ordered In₀.₂₅Al₀.₇₅Se [P6₃mc], using the InAl₃Te₄ cell parameters by B1WC => calculated Eg 1.26 eV
In₂CS [I4̄2d], under uniaxial strain of +1.5% in the [110] direction by GLLB-SC => harmonic mean of the directional hole effective masses 0.232 m₀
BaSrCo₄C₄ [I422] by PBEsol => density of electronic states g(E) within roughly 0.2 eV on either side of the Fermi level 0.530 states/eV per atom
MgZnMo₂O₈ [P2], +1.5% shear deformation between [010] and [001] by r²SCAN => nearest-neighbor distance averaged over all atoms 1.855 angstrom, minimum distance from Mo to its nearest neighbors 1.776 angstrom, d_max from Mo to its first coordination shell 1.899 angstrom
ordered Sn₀.₁₂₅Si₀.₈₇₅ [P4̄m2] by GFN1-xTB (tight binding) => C44 44.95 GPa, ν (Hill average) 0.296, empirically predicted hardness HV 5.817 GPa, aggregate compressional wave velocity VP 6.840 km/s, isotropic aggregate VS 3.682 km/s, ΘD (elastic) 430.1 K
Ag2SnGeTe4 [Fmm2] by vdW-DF3-opt2 (remark: doubtful: it includes the strain energy of another functional's geometry) => ΔEf -0.03 eV/atom
Ge₂H₂Cl₄ [P2₁/c] by HSE06 => calculated minimum direct band gap 5.388 eV
Cs2KRbMg2Cd2Sb4 [Fmm2] by TASK => harmonic mean of the directional hole effective masses 0.474 m₀
Ni2AsI [R3m], at 0.5 GPa by r2SCAN+rVV10 => lattice parameter a 3.684 angstrom, c-axis lattice parameter 20.22 angstrom, D_calc 6.692 g/cm^3, nearest-neighbor distance averaged over all atoms 2.356 angstrom, minimum distance from As to its nearest neighbors 2.305 angstrom, d_max from As to its first coordination shell 2.309 angstrom
Cs₂KTiF₆ [Fm3̄m] by PBEsol => mean atomic volume 18.5 Å^3/atom [measured: volume = 18.93 Å³/atom (diffraction)]
Li2PdAl [F-43m] by HSE06 => density of electronic states g(E) within roughly 0.2 eV on either side of the Fermi level 0.308 states/eV per atom, Fermi velocity averaged over the Fermi surface 10.27 10⁵ m/s
Y₃GaO₆ [Cmc2₁] by PBEsol => effective mass of electrons 0.46 m₀
Co₃Pt₂Ni [P3m1], using the Ru₃Pt₂Ni cell parameters by optB86b-vdW => density of electronic states g(E) within roughly 0.2 eV on either side of the Fermi level 1.181 states/eV per atom, spin polarization near the Fermi level -68.34 %, maximum spin magnetic moment on a single atom 1.951 μ_B
Bi₂CuAgO₄ [P6̄m2] by MACE-MPA-0 (machine-learned potential) => isotropic shear modulus μ (Hill approximation) 18.61 GPa, Hill-averaged Young's modulus 51.84 GPa, C11 105.1 GPa, C12 51.62 GPa, C13 68.26 GPa, C33 165.2 GPa
Y5Sc3Sb6As2 [R-3m] by LDA (remark: doubtful: it includes the strain energy of another functional's geometry) => ΔEf -1.20 eV/atom
Na₄SrCSe [P6̄m2] by MACE-MPA-0 (machine-learned potential) (remark: doubtful: it relaxed to a cell whose proportions differ from the given one's by over 8%) => ΔEf 0.09 eV/atom